Ag₂Au₄Pd₅ (P1̄) by EAM (force field) (remark: without LO-TO splitting) -> top zone-centre optical mode 179 cm^-1
MnP-type PdSi (Pnma), Mn incorporated on the Pd sublattice (Mn_Pd), 1 of 16 replaced by MACE-MPA-0 (machine-learned potential) -> ΔE_sub 0.6 eV
Al₅Ni₂Co₂Ru (Cm) by DFT-PBEsol -> a 7.041 Å, b lattice parameter 4.066 Å, unit-cell parameter c 8.632 Å
gamma-Nb₅Si₃, Bi incorporated on the Si sublattice (Bi_Si), 8.33% Bi substitution by DFT-HSE06 (remark: doubtful: the average over energy may be far from the value at the Fermi level itself, and can even change the other way) -> near-Fermi-level density of states (DOS, window half-width ≈ 0.4 eV) 0.416 states/eV per atom
PdCo₅ (P3̄m1), (101̄0) surface plane, film thickness 13.1 Å by DFT-PBEsol -> near-Fermi-level density of states (DOS, window half-width ≈ 0.2 eV) 1.075 states/eV per atom, spin polarization ratio near the Fermi energy -71.41 %, highest spin magnetic moment among all atomic sites 1.948 μB
Ca₂SrTeO₆ (R3̄), neutral Sr vacancy (V_Sr), 40-atom host supercell by DFT (LDA) -> M_tot per cell 0.002 μB, highest spin magnetic moment among all atomic sites 0.000 μB
CoRhLa₆ (R3̄) by DFT-PBEsol -> formation energy from the elements -0.2 eV atom⁻¹
SrYAgSTe2 (Cmcm), (010) surface, 7.1 Å film by DFT-r2SCAN -> ionization potential (IP) 4.0 eV
CrTl₂NaCl₆ (P3̄m1), (112̄0) surface plane, film thickness 10.3 Å by DFT-PBEsol -> CBM depth below vacuum 4.4 eV
Ba2HfO4 (I4/mmm), (001) surface, 6.7 Å film by DFT-PBEsol -> γ_surf 0.6 J/m²
InNi₂Zr₂ (Cmmm) by DFT-r2SCAN -> near-Fermi-level density of states (DOS, window half-width ≈ 0.2 eV) 0.634 states/eV per atom
CdCu₂SiS₂Te₂ (Fmm2) by DFT-r2SCAN -> directional harmonic mean hole mass ⟨1/mh*⟩⁻¹ 0.503 m₀
Pt₂YGe (Pnma), (110) surface plane, film thickness 7.6 Å by HISS -> near-Fermi-level density of states (DOS, window half-width ≈ 0.2 eV) 0.323 states/eV per atom
Bi₅SbSe₂Te₇ (P1) by HSE06+D3(BJ) -> theoretical largest energy gap near the Fermi level 0.417 eV, theoretical ε(lowest unoccupied) − ε(highest occupied) 0.417 eV
W5As4 (I4/m), (110) surface, 20.3 Å film by DFT-PBEsol -> γ_surf 1.2 J/m²
SnIn₅ (R32), (101̄0) surface plane, film thickness 8.2 Å by DFT-PBEsol -> electron work function 3.9 eV
A15 Nb₃Ge (Pm3̄n), Sb incorporated on the Nb sublattice (Sb_Nb), 1 of 24 replaced by optB88-vdW (remark: doubtful: it includes the strain energy of another functional's geometry) -> ΔE_sub 0.6 eV
Cu₄IrNb (F4̄3m), Pd incorporated on the Cu sublattice (Pd_Cu), 1 of 16 replaced by r2SCAN+rVV10 -> near-Fermi-level density of states (DOS, window half-width ≈ 0.4 eV) 0.387 states/eV per atom
MnFe2Ni2 (R-3m), (0001) surface, 8.0 Å film by DFT (LDA) -> near-Fermi-level density of states (DOS, window half-width ≈ 0.2 eV) 1.277 states/eV per atom, spin polarization ratio near the Fermi energy -47.16 %, highest spin magnetic moment among all atomic sites 3.068 μB
CaYPd8B2 (P-31m), neutral Y-on-Pd antisite (13-fold site), 36-atom cell, from the pure elements by OFR2 (remark: doubtful: it includes the strain energy of another functional's geometry) -> energy of formation 0.7 eV
anatase-type SnO₂ by DFT-r2SCAN -> theoretical largest energy gap near the Fermi level 2.291 eV, theoretical ε(lowest unoccupied) − ε(highest occupied) 2.291 eV; vs experimental value: SnO2 (tetragonal): band gap 3.6 eV (bulk value)
Mg3V2O8 (Cmce), As substituting for Mg (site 1 of 2), 1 in 6 by DFT-r2SCAN -> M_tot per cell 1 μB, highest spin magnetic moment among all atomic sites 0.489 μB
WSSe (Pnma), free-standing 2D crystal, 2 layers thick by HISS -> theoretical bandgap 2.0 eV; vs experimental value: WSSe (P3m1): optical gap 1.84 eV (film, 1 layer, photoluminescence band centre)
CdAg₂P₂S₆, neutral P on the S site (P_S) in a sheet, 33-atom host supercell by r2SCAN+D4 (remark: doubtful) -> ionization potential (IP) 5.9 eV
Cu2SnS3 (Cmc21), (100) surface, 11.4 Å film by DFT-HSE06 -> ionization potential (IP) 5.6 eV; vs experimental value: Cu2SnS3 (Cc): ionisation energy 5.18 eV (powder, photoemission yield spectroscopy)
Cu₂NpGe₂ (I4/mmm), Mn incorporated on the Cu sublattice (Mn_Cu), 1 of 10 replaced by DFT-r2SCAN (remark: doubtful: the cells may be in different spin or electronic states, so their differences needn't come from the stated change) -> near-Fermi-level density of states (DOS, window half-width ≈ 0.4 eV) 0.374 states/eV per atom, spin polarization ratio near the Fermi energy 14.97 %
MnMgTeO₆ (P312), neutral native Te interstitial (Teᵢ), 27-atom cell, chemical potentials of the pure elements by optB88-vdW (remark: not the ground state; doubtful: it includes the strain energy of another functional's geometry) -> energy of formation 3.9 eV
AlSeO₄F (P1̄), neutral F vacancy (V_F), 28-atom host supercell by WC -> M_tot per cell 1 μB
InCuTe₂ (R3m) by DFT-r2SCAN -> near-Fermi-level density of states (DOS, window half-width ≈ 0.4 eV) 0.123 states/eV per atom
Sc₄GaC₂Bi (P6̄m2), (112̄0) surface plane, film thickness 5.0 Å by DFT (LDA) -> near-Fermi-level density of states (DOS, window half-width ≈ 0.2 eV) 0.409 states/eV per atom
anticotunnite Li₂O, As incorporated on the O sublattice (As_O), 1 of 16 replaced by DFT-HSE06 -> theoretical largest energy gap near the Fermi level 3.748 eV, theoretical ε(lowest unoccupied) − ε(highest occupied) 1.581 eV, M_tot per cell 1 μB, highest spin magnetic moment among all atomic sites 0.361 μB; vs experimental value: undoped Li2O (Fm-3m): band gap 8.0 eV
HfCl₂Br₂ (P2/c), Bi incorporated on the Hf sublattice (Bi_Hf), 1 of 6 replaced by r2SCAN+rVV10 -> M_tot per cell 1 μB, highest spin magnetic moment among all atomic sites 0.174 μB